La2AsTe in R-3m
functional: PET-OMat-S (machine-learned potential)
volume: 32 Å³/atom

Ag3NbS2Te2 in C2
functional: DFT-PBEsol
volume: 25 Å³/atom

NaScO2 in P6_3/mmc
functional: DFT-HSE06
volume: 12 Å³/atom
experimental value: NaScO2 (R-3m): volume = 11.77 Å³/atom (diffraction)

AgSn in P2/m
functional: DFT-PBEsol
volume: 21 Å³/atom

Heusler Ni2MgSb
functional: SCAN
volume: 14 Å³/atom
experimental value: volume = 13.84 Å³/atom (diffraction)

SrGeF6 in Fm-3m
functional: DFT-r2SCAN
volume: 19 Å³/atom

ordered Cs0.5K1.5AuBi in Pm
functional: Hartree-Fock
volume: 44 Å³/atom

WRh2 in Cmcm
functional: DFT (LDA)
volume: 14 Å³/atom

MgThI6 in P-31m
functional: rVV10
volume: 42 Å³/atom

MgZn3S2Se2 in Pm
functional: SevenNet-0+D3(BJ) (machine-learned potential)
volume: 22 Å³/atom

Ba3Ga2O6 in I4/mmm
functional: SevenNet-0 (machine-learned potential)
volume: 16 Å³/atom

ordered CdSe0.75Te0.25 in Cmmm
functional: HSE12
volume: 24 Å³/atom